When Bi1 Li2 O6 V1 (space group P4/m) (under 6 GPa) is calculated with DFT (PBE) (remark: doubtful), the mean density of states in a window of roughly ±0.2 eV centred on EF is 0.116 states/eV per atom.
Experiment gives K1 La1 Te2 (R-3m) a volume of 38.36 Å³/atom (diffraction). When K1 La1 Te2 (space group R3̄m) is calculated with DFT (PBEsol), the volume is 37.5 Å³/atom.
When Ca1 Cd1 F2 I2 (space group R3̄m) is calculated with PBEsol+D3, the computed bandgap energy is 2.52 eV.
We ran PET-OMat-S (machine-learned potential) on HfZr3Cu2 (space group P2/m) and found that its polycrystalline shear modulus in the Voigt-Reuss-Hill approximation is 43.91 GPa, its modulus of elasticity (Hill average) is 115.6 GPa, its ν_VRH is 0.316, its isotropic aggregate VP is 4.426 km s⁻¹, its polycrystalline transverse sound velocity is 2.296 km s⁻¹ and its Debye temperature ΘD from the average sound velocity is 285.5 K.
We ran DFT (PBEsol) on Al3 Ga2 P5 (space group Imm2) and found that its a is 3.863 angstrom, its length of lattice vector b is 19.30 angstrom, its unit-cell edge length c is 5.454 angstrom, its crystal density is 3.064 g/cm^3 and its nearest-neighbor distance averaged over all atoms is 2.362 angstrom.
When TaNb3As2P2 (space group Cm) (+0.5% biaxial strain in the (001) plane) is calculated with DFT (PBEsol), the longest P–neighbour distance in the first coordination sphere is 2.544 angstrom and the perpendicular strain ε⊥ along the (001) normal is -0.419 %.
We ran PET-OMAD-S (machine-learned potential) on lithium gallium disulfide (space group P2₁) (under uniaxial strain of +1.2% in the [100] direction) and found that its energy relative to the unstrained structure is 0.515 meV atom⁻¹ and its uniaxial stress (+ tensile, − compressive) is 0.686 GPa.
In the lab, LaAl2 (Fd-3m) shows a band gap of 0 eV (a metal, no gap). When lanthanum dialuminide (space group P6/mmm) is calculated with DFT-LDA, the computed bandgap energy is 0.00 eV.
When tricalcium diphosphide (space group P3̄m1) is calculated with DFT (PBEsol), the computed minimum direct band gap is 1.639 eV.
When titanium(III) nitride (space group Fm3̄m) (in the HfN lattice) is calculated with RPBE (remark: without LO-TO splitting), the highest phonon wavenumber at q = 0 (without LO–TO splitting) is 267 cm⁻¹.
When HfZrC2 (space group R-3m) (+1% biaxial strain in the (0001) plane) is calculated with DFT-LDA, the volume is 12.4 Å³/atom.
We ran DFT (PBE) on S6 Sn3 Te2 Zr1 (space group Cm) (biaxially strained by +1.2% in the (001) plane) (remark: doubtful) and found that its energy relative to the unstrained structure is 1.019 meV atom⁻¹.
We ran DFT (PBE) on Al1 In1 Sb2 (space group R3m) and found that its lowest optical-branch frequency at the BZ center (negative for an imaginary mode) is 41.12 cm⁻¹.
When stannic sulfide (space group Fd3̄m) is calculated with DFT (PBE) (remark: doubtful), the hole conductivity effective mass (directional harmonic mean) is 1.038 m_0.
We ran GFN1-xTB (tight binding) on Hf1 O8 Ti3 (space group C222) (biaxially strained by +4.5% in the (010) plane) and found that its volume is 11.1 Å³/atom.
In the lab, SrZrO3 (Pnma) shows a volume of 13.79 Å³/atom (diffraction). When SrZrO3 (space group P4mm) is calculated with rigid-ion Morse (force field) (remark: doubtful), the volume is 14.4 Å³/atom.